DFT results

SevenNet-l3i5 (machine-learned potential) gives rock-salt YSe (at 1.5 GPa) a volume per atom of 23.7 Å³ per atom. As measured, YSe (Fm-3m) at ambient pressure has a volume of 23.76 Å³/atom (diffraction).
PBE+U gives Fe3Tl3Ge2O7 (P-1) an enthalpy of formation of -1.29 eV atom⁻¹.
PBEsol predicts that CoGe (P63/mmc) has a density of electronic states g(E) within roughly 0.2 eV on either side of the Fermi level of 0.568 states/eV per atom, an average Fermi velocity of 4.878 10⁵ m/s, a modulus of rigidity (Hill average) of 60.55 GPa, an aggregate Young's modulus Y (VRH) of 163.1 GPa and an energy relative to the P213 phase of 73.97 meV per atom.
LAK gives Sr3SnTi2O9 (P4/mmm) (remark: doubtful: it includes the strain energy of another functional's geometry) an enthalpy of formation of -3.18 eV atom⁻¹.
MACE-MPA-0 (machine-learned potential) gives HfSn3O6 (P4/mmm) (at 6 GPa) a volume per atom of 13.5 Å³ per atom.
HSE06 gives beta-Sn3N4 a computed min. direct gap of 1.427 eV. Experiment gives Sn3N4 (γ, spinel, Fd-3m) a band gap of 1.55 eV.
PBEsol gives NbMoCN (C2) a shortest C–X distance (X in the first shell) of 2.156 angstrom and a first-shell C bond distance (max.) of 2.234 angstrom.
PBEsol predicts that Ge3Si11 (Imm2) has a volume per atom of 20.6 Å³ per atom.
r²SCAN predicts that NbCoSi2 (P4/mmm) has a density of electronic states g(E) within roughly 0.2 eV on either side of the Fermi level of 0.650 states/eV per atom and an average Fermi velocity of 2.807 10⁵ m/s.
PBE gives rock-salt PbTe (Fm-3m) (uniaxially strained by -2.4% along [001]) (remark: without LO-TO splitting) a highest-frequency Γ mode without LO–TO splitting of 69 cm^-1. In the lab, unstrained PbTe (rock salt, Fm-3m) shows a highest zone-centre phonon of 18 cm⁻¹ (5 K, optical spectroscopy).
PET-MAD-S 1.6 (machine-learned potential) predicts that SnSi5 (I-4m2) has a lowest zone-center optical phonon frequency (negative if imaginary) of 95.49 cm^-1.
HSE06@PBE gives Ga3AlO6 (R3) (+3% biaxial strain parallel to (0001), zero out-of-plane strain) a computed min. direct gap of 3.958 eV. When Al0.5Ga1.5O3 (alloy, monoclinic beta, C2/m) is measured, the band gap is 5.15 eV (film, XPS energy loss onset).
r²SCAN+D4 predicts that AlB2P3 (P-6m2) has a density of electronic states g(E) within roughly 0.4 eV on either side of the Fermi level of 0.227 states/eV per atom.
PBE predicts that HfTaNb2C4 (C2/m) has a density of electronic states g(E) within roughly 0.2 eV on either side of the Fermi level of 0.313 states/eV per atom.
PET-OMat-S (machine-learned potential) gives FeBN2 (P-6m2) (remark: doubtful: it includes the strain energy of another functional's geometry) an enthalpy of formation of 0.03 eV atom⁻¹.
PBE gives β-quartz GeO2 (P6_222) an energy relative to the I-4m2 phase of 58.25 meV per atom.
rigid-ion Morse (force field) predicts that GeSiO4 (I4_1md) (uniaxially strained by +0.75% along [001]) has a volume per atom of 8.9 Å³ per atom.
PBE gives cubic SnO2 (Pa-3) (at 4 GPa) (remark: doubtful) a hole conductivity effective mass (directional harmonic mean) of 2.219 m0.
PBEsol predicts that an isolated sheet of MoTe2 (in-plane ε_xx = ε_yy = +3.6%) has a strain energy of 28.83 meV per atom and an average in-plane stress (tensile positive) of 3.473 N/m.
PBEsol predicts that Li2TaNbO6 (R3) (+4.5% shear strain between [1-100] and [11-20]) has an electron effective mass of 0.91 m0.
r²SCAN+D3(BJ) gives Hf3NbS8 (P2/m) (uniaxially strained by +1.5% along [010]) a volume per atom of 21.6 Å³ per atom.
SevenNet-0 (machine-learned potential) gives Ru2Co3Ni5 (P-6m2) a bulk modulus B of 224 GPa.
PBE+U gives Ba2Sr2V2O9 (P6_3/m) an enthalpy of formation of -2.94 eV atom⁻¹.
r²SCAN gives perovskite RbMnF3 (Pm-3m) a volume per atom of 15.1 Å³ per atom.